{"formula": "lanthanum indium telluride LaInTe", "sg": "P4/nmm, tetragonal", "xc": "DFT-HSE06", "calculated band gap [eV]": 0.00}
{"formula": "Na2YScSe2S2", "sg": "P2/m, monoclinic", "xc": "DFT-r2SCAN", "static permittivity": 14.8}
{"formula": "intermetallic Y2PdAuAl4", "sg": "Amm2, orthorhombic", "xc": "DFT-r2SCAN", "density of states within about 0.2 eV of the Fermi level [states/eV per atom]": 0.239}
{"formula": "Cd4HgS5", "sg": "R3m", "xc": "optB88-vdW", "volume [Å³/atom]": 26.0}
{"formula": "CaY2SbN", "sg": "P4/mmm, tetragonal", "xc": "DFT-PBEsol", "volume [Å³/atom]": 21.3}
{"formula": "lead germanide PbGe", "sg": "P3m1, trigonal", "xc": "DFT-PBEsol", "remark": "without LO-TO splitting", "top optical phonon [cm-1]": 225}
{"formula": "intermetallic BaRhIrGa2", "sg": "I-4m2, tetragonal", "xc": "SG4", "elastic constant C33 [GPa]": 92.49, "elastic constant C44 [GPa]": 41.78, "Poisson's ratio (Hill average)": 0.269, "longitudinal speed of sound in a polycrystal [km/s]": 3.770, "transverse speed of sound in a polycrystal [km/s]": 2.118, "elastic Debye temperature [K]": 259.7}
{"formula": "intermetallic Ti4Al3", "sg": "P6/mmm, hexagonal", "xc": "EAM (force field)", "remark": "doubtful: it relaxed to a cell whose proportions differ from the given one's by over 8%", "bulk modulus [GPa]": 122}
{"formula": "titanium selenide Ti2Se", "sg": "P63/mmc, hexagonal", "xc": "DFT (LDA)", "volume [Å³/atom]": 16.5, "experiment": "Ti2Se (Pnnm): volume 16.46 Å³/atom (diffraction)"}
{"formula": "Ba2Ca2Au4As3P", "sg": "Cm", "xc": "DFT-r2SCAN", "volume [Å³/atom]": 24.4}
{"formula": "Cs2SiH6", "sg": "Fm-3m", "xc": "DFT-r2SCAN", "energy of formation [eV/atom]": -0.28}
{"formula": "silicon dichloride (SiCl2)", "sg": "Pnma, orthorhombic", "xc": "DFT (LDA)", "volume [Å³/atom]": 24.9, "experiment": "SiCl2 (C2/c): volume 30.35 Å³/atom (293 K, diffraction)"}
{"formula": "RhIr2Mg3", "sg": "P4/mmm", "xc": "DFT-PBEsol", "density of states within about 0.2 eV of the Fermi level [states/eV per atom]": 0.770, "shear modulus (Hill average) [GPa]": 63.49, "Young's modulus (Hill average) [GPa]": 166.4, "elastic constant C11 [GPa]": 188.8, "elastic constant C12 [GPa]": 123.8, "elastic constant C13 [GPa]": 125.9}
{"formula": "MgY2Cu", "sg": "P4mm", "case": "on the lattice of MgY2Ag", "xc": "WC", "density of states within about 0.2 eV of the Fermi level [states/eV per atom]": 1.300, "mean Fermi velocity [10⁵ m/s]": 2.673, "largest spin moment on one atom [μB]": 0.000}
{"formula": "MgMoN2", "sg": "P63/mmc", "case": "+1% uniaxial strain along [0001]", "xc": "DFT-HSE06", "calculated smallest direct gap [eV]": 2.435}
{"formula": "gold cadmium indium selenide AuCd2InSe4", "sg": "Cm, monoclinic", "xc": "DFT-r2SCAN", "volume [Å³/atom]": 28.3}